DFT results

We ran optB88-vdW on ordered HfS₀.₅SeTe₀.₅ in P3m1 and found that its density of states within about 0.4 eV of the Fermi level is 0.142 states/eV per atom.

When the Mg(Sn) defect in ordered Si₀.₅Ge₀.₂₅Sn₀.₂₅ in P3m1 (x_Mg = 25%) is calculated with r2SCAN, the density of states within about 0.4 eV of the Fermi level is 0.163 states/eV per atom.

We ran LDA on the V(C)× defect (next to 6 Zr) in Zr₃MoC₄ in R3̄m (32 atoms/cell) and found that its density of states within about 0.4 eV of the Fermi level is 0.289 states/eV per atom.

When a neutral Ta-on-Ti antisite in Ta2WTiSi4 in Pmm2 (32-atom cell) is calculated with LDA, the density of states within about 0.4 eV of the Fermi level is 0.469 states/eV per atom.

When face-centered cubic iridium is calculated with PBE, the density of states within about 0.4 eV of the Fermi level is 0.990 states/eV per atom, the Drude plasma energy (mean over directions) is 10.44 eV and the resistivity times mean free path, ρλ (mean over directions) is 3.731 10⁻¹⁶ Ω m². Experiment gives Ir (Fm-3m) a product of resistivity and mean free path of 3.8 10⁻¹⁶ Ω m² (film, 295 K, by Fuchs' model, Fuchs-Sondheimer fit of resistivity against thickness).

We ran WC on Fe₇Co in Im3̄m and found that its density of states within about 0.4 eV of the Fermi level is 0.775 states/eV per atom, its spin polarisation near the Fermi level is 20.05 % and its largest spin moment on one atom is 2.420 μB.

We ran PBEsol on LuNi₄P₂ in P4₂/mnm and found that its density of states within about 0.4 eV of the Fermi level is 0.673 states/eV per atom.

When a neutral Ni vacancy (11-fold site) in Ni2P in P31m (27-atom cell) is calculated with PBE, the density of states within about 0.4 eV of the Fermi level is 0.547 states/eV per atom.

When Ta₂VC₃ in I4/mmm is calculated with RPBE, the density of states within about 0.4 eV of the Fermi level is 0.432 states/eV per atom.

We ran PBEsol on the Al(P)× defect (next to 4 Al and 2 Ga) in ordered Al₀.₅Ga₀.₅P in P4/mmm (32 atoms/cell) and found that its density of states within about 0.4 eV of the Fermi level is 0.354 states/eV per atom.

When the V(Si)× defect (6-fold site) in Pt₂Si₃ in P6₃/mmc (30 atoms/cell) is calculated with PBE, the density of states within about 0.4 eV of the Fermi level is 0.307 states/eV per atom.

We ran PBE on the B(C) defect (site 1 of 2) in Si₂CGe in P3m1 (1/8 substitution) and found that its density of states within about 0.4 eV of the Fermi level is 0.135 states/eV per atom.